compound, space group, case, lab value, method, remark, result
MnIr2, Cmmm, +2.4% uniaxial deformation along [010], -, PBEsol, -, softest optical mode frequency at q = 0 (negative if unstable) 100.4 cm-1
Zr5TiO6, P-6, -, -, HSE06, -, highest phonon frequency at q = 0 for the cell used in the calculation 557.5 cm-1; excess enthalpy over a mechanical mixture of P-62m TiO and P-62m ZrO 21.58 meV/atom
Ca3AgSn2, P4/mmm, -, -, PBEsol, -, softest optical mode frequency at q = 0 (negative if unstable) 58.83 cm-1
PbMg3TeSSe2, Cm, -, -, GW (G₀W₀@r2SCAN), -, calculated E_gap 3.0 eV
IrIn2, I4/mcm, -, -, SevenNet-0 (machine-learned potential), -, Voigt–Reuss–Hill shear modulus 19.07 GPa; polycrystalline Young's modulus (Hill) 53.50 GPa; C11 134.9 GPa; C12 75.27 GPa; C13 74.15 GPa; C33 110.4 GPa
rhombohedral perovskite lanthanum aluminate, -, -, "electronic permittivity = 4.51 (perovskite, single crystal, FTIR reflectivity with factorized TO-LO fit), refractive index = 2 (single crystal, at 611 nm)", r2SCAN, -, "softest optical mode frequency at q = 0 (negative if unstable) 31.98 cm-1; mean high-frequency relative permittivity 4.399; n_avg (long-wavelength limit, mean over directions) 2.097; birefringence (n_e − n_o) -0.012"
Sr3PBr3, Pm-3m, -, -, HSE06, without LO-TO splitting, top zone-centre optical mode 191 cm-1
Hf2CoSn3, Cmmm, -, -, PBEsol, without LO-TO splitting, top zone-centre optical mode 214 cm-1
Zr3PtRh2Zn3, P-62m, -, -, PBEsol, -, cell volume per atom 17 Å^3/atom
Y3PdZn2, P-3m1, -, -, PBEsol, -, DOS near E_F (about ±0.2 eV) 0.572 states/eV per atom; Voigt–Reuss–Hill shear modulus 36.40 GPa; polycrystalline Young's modulus (Hill) 94.47 GPa; C11 130.6 GPa; C12 56.56 GPa; C13 47.57 GPa
CdCuOS, P4/nmm, -1.5% biaxial strain parallel to (100), -, optB88-vdW, doubtful, E_strain 1.197 meV/atom
Mg2InRu3Ir3Sn3, Imm2, -, -, PBEsol, -, DOS near E_F (about ±0.4 eV) 0.253 states/eV per atom; Voigt–Reuss–Hill shear modulus 97.98 GPa; polycrystalline Young's modulus (Hill) 251.2 GPa; highest phonon frequency at q = 0 for the cell used in the calculation 300.6 cm-1; excess enthalpy over a mechanical mixture of F-43m MgRuIrSn and F-43m InRuIrSn -27.31 meV/atom; Poisson's ratio from the Hill-averaged bulk and shear moduli 0.282
SrMg5, P6/mmm, -, -, vdW-DF2, -, cell volume per atom 28 Å^3/atom
MgSc2Ag, Fm-3m, -, -, HSE06, -, softest optical mode frequency at q = 0 (negative if unstable) 93.37 cm-1
Ag2AlGaS4, I-4, -, -, r2SCAN+D3(BJ)-ATM, -, cell volume per atom 21 Å^3/atom
ordered Hf0.75Zr0.25, Pmm2, -, -, r2SCAN, -, electron-phonon resistivity at 300 K 33 μΩ cm
Ge3O4, P21/c, -0.75% uniaxial deformation along [001], -, rVV10, -, softest optical mode frequency at q = 0 (negative if unstable) 95.95 cm-1
Mg2TiGa, P4/mmm, -, -, WC, -, DOS near E_F (about ±0.2 eV) 0.593 states/eV per atom; Fermi-surface average of v_F 3.536 10⁵ m/s
HfAl2Mn3, P4/mmm, sheared by +1.8% between the [100] and [001] axes, -, r2SCAN, -, softest optical mode frequency at q = 0 (negative if unstable) 116.0 cm-1
hexagonal WSi2, P6222, -1% biaxial strain in the (10-10) plane, -, PBEsol, -, softest optical mode frequency at q = 0 (negative if unstable) 157.1 cm-1
PbMg2ZnSe4, Pm, -, -, HSE06, -, calculated E_g^dir 2.325 eV
CuAgCdGeS2Te2, C2, -, -, GW (G₀W₀@HSE06), -, calculated E_g^dir 0.783 eV
TaRhAuMn, I-4m2, -, -, PBEsol, -, cell volume per atom 15 Å^3/atom
AgSn2Te3, Immm, -, -, HSE06, -, bulk modulus K 50 GPa